{"formula": "CuSe3Br", "sg": "Pmna", "xc": "PBEsol", "V/N [Å³/atom]": 24.6, "expt.": "volume = 24.80 Å³/atom (diffraction)"}
{"formula": "Nd10OSe14", "sg": "I41/acd", "xc": "PBE", "V/N [Å³/atom]": 25.9, "expt.": "volume = 25.10 Å³/atom (293 K, diffraction)"}
{"formula": "CdCl2-type NiCl2", "xc": "HSE06", "V/N [Å³/atom]": 23.4, "expt.": "volume = 20.31 Å³/atom (diffraction)"}
{"formula": "La10OSe14", "sg": "I41/acd", "xc": "HSE06", "V/N [Å³/atom]": 26.8, "expt.": "volume = 26.52 Å³/atom (153 K, diffraction)"}
{"formula": "AlB2-type CrB2", "sg": "P6/mmm", "xc": "HSE06", "V/N [Å³/atom]": 7.9, "expt.": "volume = 7.82 Å³/atom (diffraction)"}
{"formula": "B2 PdAl", "sg": "Pm-3m", "xc": "BLYP", "V/N [Å³/atom]": 15.2}
{"formula": "zinc-blende GaN", "sg": "F-43m", "xc": "rev-vdW-DF2", "V/N [Å³/atom]": 11.6, "expt.": "GaN (P63mc): volume = 11.52 Å³/atom (diffraction)"}
{"formula": "orthorhombic Ta3N5", "xc": "BLYP", "V/N [Å³/atom]": 13.4, "expt.": "volume = 12.73 Å³/atom (diffraction)"}
{"formula": "ReSi", "sg": "P213", "xc": "MS2", "V/N [Å³/atom]": 13.4, "expt.": "volume = 13.61 Å³/atom (diffraction)"}
{"formula": "PtS", "sg": "P42/mmc", "xc": "vdW-DF3-opt2", "V/N [Å³/atom]": 18.7, "expt.": "volume = 18.36 Å³/atom (diffraction)"}
{"formula": "ThCr2Si2-type LaPd2As2", "xc": "RPBE", "V/N [Å³/atom]": 20.4}
{"formula": "tetragonal Pt2Si", "sg": "I4/mmm", "xc": "HSE06", "V/N [Å³/atom]": 15.3, "expt.": "volume = 15.49 Å³/atom (diffraction)"}
{"formula": "BeAl6O10", "sg": "P21/c", "xc": "B3LYP", "V/N [Å³/atom]": 8.8}
{"formula": "CdI2-type NiTe2", "xc": "PBE+D3", "remark": "D3 may have made this false", "V/N [Å³/atom]": 21.8, "expt.": "volume = 22.94 Å³/atom (diffraction)"}
{"formula": "inverse spinel MgIn2S4", "sg": "Imma", "xc": "revPBE+D3", "V/N [Å³/atom]": 21.8, "expt.": "MgIn2S4 (Fd-3m): volume = 21.80 Å³/atom (diffraction)"}
{"formula": "fluorite-type AuGa2", "xc": "HSE06", "V/N [Å³/atom]": 19.2, "expt.": "volume = 18.57 Å³/atom (diffraction)"}
{"formula": "tetragonal WSi2", "sg": "I4/mmm", "xc": "r2SCAN+D3", "V/N [Å³/atom]": 13.2, "expt.": "volume = 13.48 Å³/atom (diffraction)"}
{"formula": "monoclinic ErCl3", "sg": "C2/m", "xc": "SCAN", "V/N [Å³/atom]": 30.4}
{"formula": "orthoferrite SmFeO3", "xc": "revPBE+D3", "V/N [Å³/atom]": 11.7, "expt.": "volume = 11.63 Å³/atom (diffraction)"}
{"formula": "hexagonal Laves phase TaFe2", "xc": "HSEsol", "V/N [Å³/atom]": 13.7}
{"formula": "monoclinic Ca5(BO3)3F", "sg": "Cm", "xc": "rVV10", "V/N [Å³/atom]": 12.7, "expt.": "volume = 12.59 Å³/atom (diffraction)"}
{"formula": "chalcopyrite ZnGeAs2", "xc": "optB86b-vdW", "V/N [Å³/atom]": 22.9, "expt.": "volume = 22.40 Å³/atom (diffraction)"}
{"formula": "Bi2MoO6", "sg": "P21/c", "xc": "PBE+U", "V/N [Å³/atom]": 15.8, "expt.": "Bi2MoO6 (Pca21): volume = 13.64 Å³/atom (diffraction)"}
{"formula": "Heusler Co2TiSn", "xc": "HSE06", "V/N [Å³/atom]": 14.1, "expt.": "volume = 14.02 Å³/atom (diffraction)"}